1. La2WO6 in P2_1/c, No. 14, Cl_O defect (site 2 of 3), Cl doping level: 4.17%: HSE06 hybrid DFT computed maximum gap around the Fermi energy 3.294 eV, computed energy separation between the highest filled and lowest empty states 1.499 eV, total spin magnetic moment of the cell 1 μB
2. BeCd3S2Te2 in R3m, No. 160, neutral Cd_S defect (next to 1 Be), periodic cell with 32 atoms: HSE06 hybrid DFT computed maximum gap around the Fermi energy 0.405 eV, computed energy separation between the highest filled and lowest empty states 0.000 eV
3. WMoSe2Te2 in P-3m1, No. 164: HSE06 hybrid DFT computed maximum gap around the Fermi energy 1.135 eV, computed energy separation between the highest filled and lowest empty states 1.135 eV
4. Mg2CdZn3Te6 in P1, In substituting for Mg (site 2 of 2), 1 in 4: HSE06 hybrid DFT computed maximum gap around the Fermi energy 1.300 eV, computed energy separation between the highest filled and lowest empty states 0.000 eV
5. Fr2MgS2 in Ibam, No. 72, Sb_S defect, 1/12 substitution: DD-r2SCANH (remark: doubtful) computed maximum gap around the Fermi energy 2.254 eV
6. In2Ga2Al3N7 in Cm, Mg substituting for Al (site 3 of 3), 1 in 6: HSE06 hybrid DFT computed maximum gap around the Fermi energy 2.056 eV, computed energy separation between the highest filled and lowest empty states 0.000 eV
7. lithium superoxide in P2_1/c, No. 14, F_O defect (4-fold site), 1/32 substitution: HSE06 hybrid DFT computed maximum gap around the Fermi energy 1.077 eV, maximum local spin moment 0.474 μB
8. sodium metathioborate in R-3c, No. 167, Pb_Na defect, Pb doping level: 8.33%: LC-ωPBE (remark: doubtful) computed maximum gap around the Fermi energy 4.216 eV, computed energy separation between the highest filled and lowest empty states 4.216 eV
9. orthorhombic magnesium silicon nitride: M06 computed maximum gap around the Fermi energy 6.723 eV, computed energy separation between the highest filled and lowest empty states 6.723 eV; vs experiment: band gap = 5.6 eV (wurtzite-type superstructure, orthorhombic, powder, X-ray absorption and emission spectroscopy)
10. CsYSnCl6 in P312, No. 149, Se_Cl defect, Se doping level: 5.56%: r2SCAN0 computed maximum gap around the Fermi energy 2.521 eV, computed energy separation between the highest filled and lowest empty states 2.132 eV, total spin magnetic moment of the cell 1 μB, maximum local spin moment 0.264 μB
11. chalcopyrite silver indium selenide in I-42d, No. 122, P_In defect, 1/10 substitution: DFT (PBEsol) computed maximum gap around the Fermi energy 0.240 eV, computed energy separation between the highest filled and lowest empty states 0.240 eV; vs experiment: undoped AgInSe2 (chalcopyrite, I-42d): band gap = 1.24 eV
12. GaAl6NP6 in Cm, No. 8: HSE06 hybrid DFT computed maximum gap around the Fermi energy 1.640 eV, computed energy separation between the highest filled and lowest empty states 1.640 eV